DFT results

With rev-vdW-DF2, we obtain for SnTe2 (P6_3mc) (under uniaxial strain of +3% in the [0001] direction) a density of states within about 0.2 eV of the Fermi level of 0.587 states/eV per atom, an energy relative to the unstrained cell of 2.708 meV/atom and a uniaxial stress, positive in tension of 0.893 GPa.
Calculations on CoPd4 (I4/m) (spins ferromagnetic) with TM yield a density of states within about 0.4 eV of the Fermi level of 1.108 states/eV per atom, a spin polarisation near the Fermi level of -34.54 % and a largest spin moment on one atom of 2.164 μB.
With MACE-MPA-0 (machine-learned potential), we obtain for O6SbYZr (P-31c) a transverse speed of sound in a polycrystal of 3.452 km/s and an elastic Debye temperature of 479.0 K.
Calculations on ordered Hf0.5Ti0.5Cr2 (Pmma) (under uniaxial strain of -1.5% in the [100] direction) with r2SCAN+rVV10 yield a density of states within about 0.4 eV of the Fermi level of 0.619 states/eV per atom, an energy relative to the unstrained cell of 2.038 meV/atom and a uniaxial stress, positive in tension of -3.071 GPa.
With HSE06, we obtain for Co10FeNi (Pmm2) (under an applied pressure of 15 GPa) a volume of 10.6 Å³/atom.
Calculations on TlPrCdSe3 (Cmcm) with MACE-MPA-0 (machine-learned potential) yield an energy of formation of -1.08 eV/atom.
With r2SCAN, we obtain for CrN4TiW2 (P3m1) (ordered P3m1 structure with 14% unlike-atom pairs) a density of 11.30 g/cm³, a mean distance to the nearest neighbour of 2.122 Å, a lattice constant a of 2.838 Å and a lattice constant c of 22.06 Å.
With SevenNet-l3i5 (machine-learned potential), we obtain for Ca2MgSi2Se7 (P-421m) a volume of 28.1 Å³/atom.
Calculations on CaH2S2 (P-3m1) with r2SCAN+rVV10+SOC yield a volume of 19.0 Å³/atom.
Calculations on C5H4N2O3S2 (P-1) (at 1 GPa) with r2SCAN+rVV10 yield a theoretical band gap of 2.18 eV.
Calculations on CoMn5Ni (R3m) (under biaxial strain of -2% in the (0001) plane) with HSE06 yield a density of states within about 0.2 eV of the Fermi level of 0.777 states/eV per atom, an energy relative to the unstrained cell of 16.95 meV/atom and a mean in-plane stress, positive in tension of -14.21 GPa.
With r2SCAN, we obtain for tetragonal SiU3 (under biaxial strain of +3.6% in the (100) plane) a volume of 19.9 Å³/atom. As measured, unstrained SiU3 (I4/mcm) has a volume of 19.77 Å³/atom (diffraction).
With optPBE-vdW, we obtain for CrF6Hg (R-3) a net moment of 0.25 μB/atom.
With HSE06, we obtain for AgCuHfRb2Te4 (C222) (under an applied pressure of 4 GPa) a longest distance from Te to its first shell of neighbours of 2.760 Å and a change in volume of -13.22 %.
With SOGGA, we obtain for Pb5S3Se3Sn (P4/mmm) an energy of formation of -0.50 eV/atom.
With PBEsol, we obtain for Sc3Mn2IrSnGe2 (Amm2) (+4.5% uniaxial strain along [010]) a lattice constant a of 4.012 Å, a lattice constant b of 11.91 Å, a lattice constant c of 6.535 Å, a density of 7.453 g/cm³, a mean distance to the nearest neighbour of 2.632 Å and a shortest distance from Ir to its first shell of neighbours of 2.590 Å.